NTa [#189], pressure: 2 GPa; HISS; mean atomic volume 11.1 Å3/atom; vs measured: NTa (P-62m) at ambient pressure: volume = 11.34 Å³/atom (diffraction)
Ge₄Sn [#160], pressure: 1.5 GPa; GFN1-xTB (tight binding); mean atomic volume 25.3 Å3/atom
NbPdTi₂ [#225]; HISS+SOC; mean atomic volume 15.8 Å3/atom
layered CoLiO₂, [11̄00] axis strained uniaxially by +2.4%; PBEsol+U; mean atomic volume 7.9 Å3/atom; vs measured: unstrained CoLiO2 (R-3m): volume = 8.04 Å³/atom (298 K, diffraction)
Ga₆SSe₅ [#156], pressure: 3 GPa; r²SCAN+D3(BJ)-ATM; mean atomic volume 22.4 Å3/atom
La3Ag [P4/mmm]; PET-OMat-S (machine-learned potential); mean atomic volume 32.1 Å3/atom
F₃Sc [#221]; r²SCAN+D3(BJ)-ATM; mean atomic volume 16.3 Å3/atom; vs measured: volume = 16.15 Å³/atom (300 K, diffraction)
Ag₃CaSi [#107]; PET-OMat-S (machine-learned potential); mean atomic volume 21.2 Å3/atom
ZrSiC2 [P63mc]; vdW-DF2; mean atomic volume 14.1 Å3/atom
BrCl₂I₆Sc₃ [#8]; r²SCAN+D3(BJ); mean atomic volume 42.1 Å3/atom
AlAuS₂ [#166]; PET-OMAD-S (machine-learned potential); mean atomic volume 19.0 Å3/atom
Bi4SeTe5 [R-3m], +1.6% uniaxial strain along [1-100]; rVV10; mean atomic volume 35.2 Å3/atom
GeMoPt [#11]; BEEF-vdW; mean atomic volume 16.0 Å3/atom
HgMoO4 [C2/c]; PET-OMat-S (machine-learned potential); mean atomic volume 14.8 Å3/atom; vs measured: volume = 13.58 Å³/atom (diffraction)
CaF₄Mg [#88]; r2SCAN; mean atomic volume 12.4 Å3/atom
AlBiTeZn [#160]; PET-OMat-S (machine-learned potential); mean atomic volume 31.7 Å3/atom
Hf₂Sc₉Zr [#71], [010] axis strained uniaxially by -2.25%; HSEsol; mean atomic volume 23.4 Å3/atom
CoSbTe [P213]; PBEsol; mean atomic volume 19.6 Å3/atom
GaAlB2N4 [Pm], +3% biaxial strain in the (010) plane; r2SCAN; mean atomic volume 8.6 Å3/atom
β-LiAl [Fd-3m], +1.5% biaxial strain in the (110) plane; r²SCAN+D3(BJ)-ATM; mean atomic volume 16.1 Å3/atom
NTi [#160]; r2SCAN; mean atomic volume 9.6 Å3/atom; vs measured: NTi (Fm-3m): volume = 9.51 Å³/atom (diffraction)
In₂N₄ScY [#139]; r2SCAN; mean atomic volume 12.9 Å3/atom
CrV₃ [#123]; mBEEF; mean atomic volume 12.5 Å3/atom
AuSiTiZn [#47]; PBEsol; mean atomic volume 14.9 Å3/atom